## ScTi3N4 in No. 221
PET-OMAD-S (machine-learned potential) results
mean atomic volume: 9.7 Å³ per atom

## In2Al2As3Bi in No. 6
PET-MAD-S 1.6 (machine-learned potential) results
mean atomic volume: 27.8 Å³ per atom

## hcp Hf in P63/mmc
GGA-PBE results
mean atomic volume: 22.6 Å³ per atom
experimental value: volume 22.35 Å³/atom (diffraction)

## SnSiO4 in No. 4, +0.8% biaxial strain in the (100) plane
GGA-PBE results
mean atomic volume: 18.4 Å³ per atom